BeGeN2 (I-42d), (110) surface, 8.9 Å film | PET-OMAD-S (machine-learned potential) | surface energy 2.21 J/m2
Zr2SSe2Te (Cm), sheet, 2 layers | r²SCAN+D3(BJ) (remark: doubtful) | E_vac − E_CBM 5.15 eV
Ag2AsSe3 (Imm2), (100)-oriented surface, d_slab = 9.1 Å | r²SCAN+SOC (remark: doubtful: it includes the strain energy of another functional's geometry) | surface energy 0.17 J/m2
B4CuLi6O10 (P1), neutral O-site vacancy (VO) (site 8 of 10), 42-atom simulation cell | rMGGAC | net μ_spin per cell 2 μ_B | maximum spin magnetic moment on a single atom 0.710 μ_B
BiInSe3 (Pnma), (100)-oriented surface, d_slab = 9.8 Å | WC | IP 6.01 eV
SeSn (P21/m), sheet, 2-layer stack | PBEsol (remark: doubtful: the cells may differ in a second way, such as a distortion that only some of them made, so their differences needn't come from the stated change) | calculated smallest direct gap 1.131 eV; vs experiment: bulk SeSn (orthorhombic layered Pmcn, Pnma): smallest direct gap = 1.05 eV (300 K, polarised white-light reflection/transmission)
distorted perovskite HfS3Sr, (100)-oriented surface, d_slab = 10.6 Å | vdW-DF3-opt1 (remark: doubtful: it includes the strain energy of another functional's geometry) | surface energy 0.79 J/m2
Ga2VZr6, (10-10) film, ~13 Å thick, indexed on the ordered crystal's axes, outermost Ga replaced by Al | optPBE-vdW | calculated band gap Eg 0.00 eV
Al6CoCu2Ru (P3m1), (11-20)-oriented surface, d_slab = 6.1 Å | PBEsol | WF 4.67 eV
Al2ScSi (I-4m2) | r2SCAN | calculated band gap Eg 0.00 eV
S (P212121), neutral S vacancy (VS) (site 2 of 4), 32-atom simulation cell | HSE06+D3(BJ) | calculated largest Eg near the Fermi energy 2.821 eV | calculated HOMO-LUMO gap 2.821 eV; vs experiment: undoped S (Fddd): band gap = 2.65 eV (direct)
Rh7Al (Fm-3m) | LAK | density of states within about 0.4 eV of the Fermi energy 0.923 states/eV per atom